Simulation summary

DFT (PBE) gives Fe5NiO8 (space group R-3m) (+1% biaxial strain in the (0001) plane, other dimensions held) (remark: not the ground state) a calculated energy gap of 0.00 eV.

HSE03 predicts that tetragonal cesium silver bismuth bromide (space group P4/mmm, no. 123) (+4.5% [100] uniaxial strain, lateral dimensions fixed) has a calculated energy gap of 0.00 eV. Experimentally, unstrained Cs2AgBiBr6 (elpasolite (double perovskite), Fm-3m) has a band gap of 2.19 eV (powder, indirect).

DFT (r2SCAN) predicts that tetragonal CoNi2Si6 (space group I4/mmm, no. 139) ((110) plane strained biaxially by +0.5%) has a calculated energy gap of 0.00 eV.

LDA (VWN) predicts that β-PdCu has a calculated energy gap of 0.00 eV. In the lab, it shows a band gap of 0 eV (metallic, no gap).

HSE06@PBE predicts that CuPt-ordered Ga2PAs (space group R3m) (-1.5% biaxial strain in the (11-20) plane) has a calculated energy gap of 1.76 eV. Experiment gives unstrained Ga2PAs (alloy, F-43m) a band gap of 2.0 eV (300 K).

DFT (PBEsol) gives orthorhombic Ti2V4TaNbSi8 (space group Amm2, no. 38) (uniaxial [100] strain of -0.8%) a calculated energy gap of 0.00 eV.

DFT (PBE) predicts that rhombohedral Li16TaNbP8O (space group R3, no. 146) ((0001) plane strained biaxially by +1%) (remark: doubtful: the k-points may have missed a band edge, or a crossing of bands) has a calculated energy gap of 1.83 eV.

HSE06@PBE predicts that zinc-blende gallium arsenide (space group F-43m, no. 216) ((001) plane strained biaxially by -1.5%) has a calculated energy gap of 1.33 eV. In the lab, unstrained GaAs (cubic, F-43m) shows a band gap of 1.42 eV (direct).

hybrid DFT (HSE06) predicts that trigonal Al3PAs2 (space group P3m1, no. 156) has a calculated energy gap of 2.19 eV.

DFT (LDA) predicts that W4Se5Te3 (space group P3m1) (+1.5% biaxial strain in the (0001) plane) has a calculated energy gap of 0.00 eV.

DFT (PBEsol) predicts that tetragonal RuCoAl2 (space group P4/mmm, no. 123) (uniaxial [110] strain of +1%) has a calculated energy gap of 0.00 eV.

HSE06+D3(BJ) predicts that orthorhombic In3GaP3As (space group Amm2, no. 38) has a calculated energy gap of 1.29 eV.